DFT results

DFT (PBE) run on magnesium germanium nitride [R-3m], +2% biaxial strain parallel to (0001), zero out-of-plane strain finished: average electronic part of the relative permittivity = 6.450, direction-averaged n(0) = 2.540, optical birefringence (extraordinary minus ordinary) = -0.238
PBE+D3(BJ) run on zinc-blende indium(III) phosphide (remark: doubtful) finished: average electronic part of the relative permittivity = 11.47, direction-averaged n(0) = 3.387; vs expt.: electronic permittivity 9.61, refractive index 3.29 (at 1000 nm)
DFT (PBEsol) run on tetragonal LiYO2 finished: average electronic part of the relative permittivity = 3.843, direction-averaged n(0) = 1.960, optical birefringence (extraordinary minus ordinary) = 0.015
DFT (PBE) run on Ga2Al3As5 [I-4m2], +1.6% isotropic strain within the (001) plane (remark: doubtful) finished: average electronic part of the relative permittivity = 11.82, direction-averaged n(0) = 3.438
DFT (LDA) run on α-CsCl [Pm-3m], +1.5% biaxial strain in the (001) plane finished: average electronic part of the relative permittivity = 3.127; vs expt.: unstrained CsCl (Pm-3m): electronic permittivity 2.6 (square of refractive index)
DFT (PBE) run on potassium aluminum molybdate [P-3m1], pressurized to 6 GPa finished: average electronic part of the relative permittivity = 3.327, direction-averaged n(0) = 1.824, optical birefringence (extraordinary minus ordinary) = -0.047
PW91 run on wurtzite AlN [P63mc] finished: average electronic part of the relative permittivity = 4.520, direction-averaged n(0) = 2.126, optical birefringence (extraordinary minus ordinary) = 0.049; vs expt.: electronic permittivity 4.6, refractive index 2.1
DFT (PBEsol) run on ScAlN2 [P3m1], -1.5% biaxial strain in the (0001) plane finished: average electronic part of the relative permittivity = 5.928
PBEsol+D3(BJ) run on γ-cuprous iodide (remark: doubtful) finished: average electronic part of the relative permittivity = 6.847, direction-averaged n(0) = 2.617; vs expt.: electronic permittivity 5.5 (optical dielectric constant), refractive index 2.437 (at 488 nm)
DFT (r2SCAN) run on boron nitride [F-43m] finished: average electronic part of the relative permittivity = 4.458; vs expt.: electronic permittivity 4.5 (zincblende)
DFT (PBEsol) run on TlSe-type thallium monosulfide (remark: doubtful) finished: average electronic part of the relative permittivity = 10.10, direction-averaged n(0) = 3.177
DFT (LDA) run on zinc-blende AlP [F-43m] finished: average electronic part of the relative permittivity = 8.322, direction-averaged n(0) = 2.885, optical birefringence (extraordinary minus ordinary) = 0.000; vs expt.: electronic permittivity 7.5 (zinc-blende), refractive index 3 (zincblende, 300 K)
DFT (PBEsol) run on BaS [Fm-3m], on the lattice of PbS (remark: doubtful) finished: average electronic part of the relative permittivity = 6.300, direction-averaged n(0) = 2.510; vs expt.: unstrained BaS (B1, rock salt, Fm-3m): refractive index 2.155 (at 589 nm); unstrained BaS (rock-salt, Fm-3m): electronic permittivity 4.64
DFT (PBE) run on zinc-blende scandium mononitride, pressurized to 4.5 GPa finished: average electronic part of the relative permittivity = 6.671; vs expt.: ScN (Fm-3m): electronic permittivity 8.3 (film, spectroscopic ellipsometry)
DFT (PBE) run on CsReS4 [I41/amd] (remark: doubtful) finished: average electronic part of the relative permittivity = 4.379, direction-averaged n(0) = 2.093
DFT (PBE) run on Cu2InAlO4 [P-3m1] (remark: doubtful) finished: average electronic part of the relative permittivity = 5.426
DFT (PBEsol) run on α-lithium nitride, +2% biaxial strain parallel to (0001), zero out-of-plane strain (remark: doubtful) finished: average electronic part of the relative permittivity = 5.942, direction-averaged n(0) = 2.438; vs expt.: unstrained Li3N (P6/mmm): refractive index 2.12 (at 589 nm, only one index listed)
DFT (PBEsol) run on KInTe2 [I4/mcm], on the lattice of TlInTe2 (remark: doubtful) finished: average electronic part of the relative permittivity = 8.852, direction-averaged n(0) = 2.975
DFT (PBEsol) run on Ba2PCl [R-3m], +3% biaxial strain parallel to (10-10), zero out-of-plane strain (remark: doubtful) finished: average electronic part of the relative permittivity = 5.534, direction-averaged n(0) = 2.353
DFT (PBEsol) run on AlBN2 [P3m1], pressurized to 20 GPa finished: average electronic part of the relative permittivity = 4.787
DFT (PBE) run on MgCdTe2 [R3m] (remark: doubtful) finished: average electronic part of the relative permittivity = 6.934
PBEsol+D3(BJ) run on rubidium bromide [Pm-3m] finished: average electronic part of the relative permittivity = 3.119, direction-averaged n(0) = 1.766, optical birefringence (extraordinary minus ordinary) = 0.000; vs expt.: RbBr (Fm-3m): electronic permittivity 2.33; RbBr (fcc, Fm-3m): refractive index 1.5528 (at 589 nm)
PBE+D3(BJ) run on delta-GaSe [P63mc], -1.2% biaxial strain in the (0001) plane (remark: doubtful) finished: average electronic part of the relative permittivity = 7.818, direction-averaged n(0) = 2.796; vs expt.: unstrained GaSe (phase not stated): electronic permittivity 7.443 (high frequency), refractive index 2.75 (single crystal, at 1547 nm)
DFT (PBEsol) run on rock-salt barium telluride [Fm-3m] finished: average electronic part of the relative permittivity = 6.311, direction-averaged n(0) = 2.512, optical birefringence (extraordinary minus ordinary) = 0.000; vs expt.: electronic permittivity 5.3 (rock-salt), refractive index 2.44 (cubic, at 589 nm, 298 K)